r2SCAN gives Ir2MgSc (Fm-3m) an E_f of -0.77 eV per atom. HSE06 gives Pa2BaNa2O7 (I4/mmm) a calculated lowest direct bandgap of 5.12 eV, a calculated band-gap energy (incl. SOC) of 4.58 eV and a calculated direct gap Eg,dir with spin-orbit coupling included of 4.59 eV. r2SCAN gives ZnRu5Nb4 (P4/mmm) an atomic volume of 15.3 A^3/atom. r2SCAN gives Au2Co4Si7 (C2/m) a perceptual lightness L* of 73, a color coordinate a* of 4, a color parameter b* of 4 and a CIE 1976 a,b chroma of 5. r2SCAN predicts that CrCmO4Cl (C2/m) has an energy separation to the next valence band of the same spin of 0.32 eV. r2SCAN+rVV10 gives Cs2CoRhS4 (Fddd) a magnetic moment per atom of 0.00 Bohr magnetons per atom. r2SCAN gives Ni2TaGa (P63/mmc) an atomic volume of 13.3 A^3/atom. Experimentally, Ni2TaGa (Fm-3m) has a volume of 13.05 Å³/atom (diffraction). r2SCAN gives IrRh3La2Ge4 (P-4m2) a λ_dip (reflectance) of 540 nm and a reflectance at the dip of 42 %. r2SCAN gives La3Mg2RuO9 (P21/c) an energy separation to the next valence band of the same spin of 0.00 eV. r2SCAN predicts that Ga3Mn4Ti2C3 (C2/c) has an average Bader charge of Ti of 1.54 e, an average Bader charge of Mn of 0.79 e, an average Bader charge of Ga of -0.51 e and an average Bader charge of C of -1.58 e. r2SCAN+rVV10 predicts that K3LaY2Se6 (C2/m) has an effective mass of electrons of 0.59 m_0. r2SCAN gives CuS (P63mc) a σ_abs/V for a small spherical nanoparticle in water at λ = 400–700 nm of 55 μm²/μm³ and a σ_abs/V for a small spherical nanoparticle in water at λ = 700–1350 nm of 4.3 μm²/μm³. r2SCAN predicts that Tl3Ac (Pm-3m) has an unscreened Drude ħω_p of 5.68 eV, an energy of the lowest plasmon mode of 10.71 eV, a −Re(ε)/Im(ε) at a wavelength of 633 nm of 1.1, a total solar absorptance of an opaque surface of 24 %, a visible light transmission (VLT) through a 10 nm film of 27 % and an interband ε2 averaged over 800–2500 nm of 49. r2SCAN predicts that Hg4Ra (I4/mmm) has a DOS at the Fermi level of 0.43 per eV per atom. r2SCAN predicts that Ag3OF2 (C2/m) has a 4d-projected electron count per Ag site in the occupied bands of 9.7, a band center ε_4d − E_VBM of occupied Ag states of -2.53 eV, a 2p-projected electron count per O site in the occupied bands of 5.0, a band center ε_2p − E_VBM of occupied O states of -3.53 eV, a 2p-projected electron count per F site in the occupied bands of 5.7 and a band center ε_2p − E_VBM of occupied F states of -4.53 eV. r2SCAN gives KLuS2 (potassium lutetium sulfide) (R-3m) a size of the Lu NMR quadrupolar coupling CQ of 341 MHz, a position of the highest-frequency peak in the lutetium NQR spectrum of 73.1 MHz, a Vzz at the S nucleus of -0.30 ×10²¹ V/m², a (Vxx − Vyy)/Vzz at the S site of 0.00, a size of the S NMR quadrupolar coupling CQ of 0.498 MHz and a position of the highest-frequency peak in the sulfur NQR spectrum of 0.249 MHz. r2SCAN gives RuGdSr2O6 (C2/m) a 5d-projected electron count per Gd site in the occupied bands of 1.3, a band center ε_5d − E_VBM of occupied Gd states of -3.08 eV, a 4f-projected electron count per Gd site in the occupied bands of 7.1, a band center ε_4f − E_VBM of occupied Gd states of -2.41 eV, a 4d-projected electron count per Ru site in the occupied bands of 5.5 and a band center ε_4d − E_VBM of occupied Ru states of -4.17 eV. HSE06 gives RhBiCa2O6 (P21/c) a calculated band gap Eg of 1.47 eV. r2SCAN predicts that Cu3Ru6Sb8 (P-3m1) has a 4d-projected electron count per Ru site in the occupied bands of 7.6, a normalized first moment of the occupied Ru 4d projected density of states about EF of -2.67 eV, a 3d-projected electron count per Cu site in the occupied bands of 9.7, a normalized first moment of the occupied Cu 3d projected density of states about EF of -3.21 eV, a 5s-projected electron count per Sb site in the occupied bands of 1.6 and a normalized first moment of the occupied Sb 5s projected density of states about EF of -10.07 eV. r2SCAN+U gives Ba2CoAs2O8 (P-1) a bulk elastic modulus of 58 GPa. r2SCAN predicts that RuTiHf (Imma) has a mean atoms-in-molecules (AIM) basin volume for Hf of 16.0 Å^3, a mean atoms-in-molecules (AIM) basin volume for Ti of 12.2 Å^3 and a mean atoms-in-molecules (AIM) basin volume for Ru of 23.1 Å^3. r2SCAN gives SnPdNd (P-62m) a perceptual lightness L* of 75, a color coordinate a* of 3, a color parameter b* of 1 and a CIE 1976 a,b chroma of 3. r2SCAN+rVV10 predicts that C10H8Cu3I3N2S (P-1) has a formation energy relative to the convex hull of 230 meV atom⁻¹, a cohesive energy per atom of 4.67 eV per atom, a ρ_calc of 3.36 g/cc and a SOC-corrected formation energy of -0.028 eV per atom. r2SCAN gives Zn2PdSc (Cmcm) a DOS at the Fermi level of 0.53 per eV per atom.